First-principles data

HSE06 predicts that Na2In2SiS6 (#9) has an E_form of -0.97 eV/atom.
LDA predicts that Rb2CuCl4 (Cmce) has an E_form of -1.55 eV/atom.
r2SCANh predicts that Mn4Nb2O9 (#165) has an E_form of -2.51 eV/atom.
r²SCAN predicts that rock-salt silver monobromide has an E_form of -0.44 eV/atom. Measurements on AgBr (Fm-3m) find a formation enthalpy of -0.516 eV/atom (cubic, 293 K).
vdW-DF3-opt2 predicts that AlB2-type thorium disilicide has an E_form of -0.62 eV/atom. Measurements on it find a formation enthalpy of -0.6015 eV/atom (hexagonal, 298 K).
MACE-MPA-0 (a learned potential that was trained on PBE), at its own relaxed structure and not DFT's gives TlCl (thallium monochloride) (#221) an E_form of -0.97 eV/atom. When it is measured, the formation enthalpy is -204 kJ/mol (CsCl type).
vdW-DF-cx predicts that titanium tin carbide MAX phase has an E_form of -0.82 eV/atom.
B3LYP gives CsCl-type LuPd (Pm-3m) an E_form of -1.08 eV/atom.
rVV10 predicts that LiClO4 (lithium perchlorate) (#62) has an E_form of -0.62 eV/atom. As measured, LiClO4 (Pnma) has a formation enthalpy of -381 kJ/mol (298.15 K, evaluated thermochemical table).
r2SCAN-L gives chalcopyrite AgGaS2 (I-42d) an E_form of -0.60 eV/atom. Experiment gives it a formation enthalpy of -302.8 kJ/mol (298 K, EMF).
r²SCAN predicts that CuNb3O8 (P21/c) has an E_form of -2.57 eV/atom.
PBE gives zinc-blende BP (F-43m) an E_form of -0.43 eV/atom. When it is measured, the formation enthalpy is -115 kJ/mol (give or take 0.024, from β-rhombohedral boron and white phosphorus, at 298 K, by fluorine combustion calorimetry).
r2SCAN+D4 predicts that Pd3P2S8 (P-3m1) has an E_form of -0.39 eV/atom.
SCAN gives CrOCl (Pmmn) an E_form of -2.09 eV/atom. When CrOCl (Pmmn) is measured, the formation enthalpy is -139 kcal/mol.
BEEF-vdW gives Na2ZnGe2S6 (#9) an E_form of -0.75 eV/atom.
PBEsol gives SrGa2S4 (strontium gallium sulfide) (#70) an E_form of -1.20 eV/atom.